BaCdFeH6 [F-43m, no. 216] by PBE => formation enthalpy -0.22 eV atom⁻¹
wurtzite GaSb, on the lattice of AlSb by PET-OMat-S (machine-learned potential) => bulk modulus B0 42 GPa; vs experiment: unstrained GaSb (F-43m): bulk modulus 57 GPa
wurtzite BeS, at 10 GPa by GLLB-SC => calculated smallest direct gap 6.884 eV
AlB2-type NbB2 [P6/mmm], -2.4% biaxial strain in the (0001) plane by PET-OMAD-S (machine-learned potential) => E(ε) − E(0) 12.99 meV per atom, mean in-plane stress (negative in compression) -9.116 GPa
Fe3SnGe [R3m], -2.25% biaxial strain in the (0001) plane by PBE => total magnetic moment per atom 1.16 Bohr magnetons per atom
Ta2O5 [Pmmn, no. 59], +0.5% biaxial strain in the (100) plane by PBEsol => directional harmonic mean hole mass ⟨1/mh*⟩⁻¹ 2.250 m_0, E(ε) − E(0) 0.742 meV per atom, mean in-plane stress (negative in compression) 1.942 GPa
MgSiN2 [R3m, no. 160], -3% biaxial strain in the (0001) plane by PBE => lowest zone-center optical phonon frequency (negative if imaginary) 190.6 cm-1
KSrHfBiO6 [F-43m, no. 216] by PBEsol (remark: doubtful: it includes the strain energy of another functional's geometry) => formation enthalpy -2.33 eV atom⁻¹
cubic SrRuO3 [Pm-3m, no. 221], at 5 GPa by PBE => total magnetic moment per atom 0.32 Bohr magnetons per atom; vs experiment: SrRuO3 (orthorhombic perovskite, Pnma) at ambient pressure: saturation moment per atom 0.32 μB (single crystal, magnetization)
Li5TiNAs2 [P4/mmm, no. 123] by MACE-MPA-0 (machine-learned potential) => single-crystal elastic constant C44 47.21 GPa, Poisson's ratio νH in the Hill approximation 0.196, longitudinal acoustic velocity (polycrystalline average) 5.454 km s⁻¹, transverse acoustic velocity vT in polycrystalline form 3.355 km s⁻¹, Debye temperature from elastic constants 457.9 K
Pt2Co2GeSi3 [Pm, no. 6] by PBE => average nearest-neighbor distance at the 10-coordinate Co site 2.540 Å
ScB5N6 [R32, no. 155] by PET-OMat-S (machine-learned potential) (remark: doubtful: it includes the strain energy of another functional's geometry) => formation enthalpy -1.00 eV atom⁻¹
TiV3O6 [R3], -0.5% biaxial strain in the (0001) plane by r²SCAN => density of states at the Fermi energy 0.676 states/eV per atom, spin polarisation near the Fermi level 6.88 %, maximum spin magnetic moment on a single atom 1.526 Bohr magnetons
Nb4CoSi [P4/mcc, no. 124] by PBEsol => atomic volume 15.7 Å3/atom
Hf4SSe5Te2 [Pm, no. 6], on the lattice of Mo4SSe5Te2 by r²SCAN+rVV10 => electronic DOS in a window of about ±0.4 eV centered on the Fermi energy 0.510 states/eV per atom
Cr2AlNbSe6 [R3, no. 146], +1.5% biaxial strain in the (0001) plane, other dimensions held by r²SCAN => electronic DOS in a window of about ±0.2 eV centered on the Fermi energy 0.255 states/eV per atom, spin polarisation near the Fermi level -95.36 %, maximum spin magnetic moment on a single atom 2.943 Bohr magnetons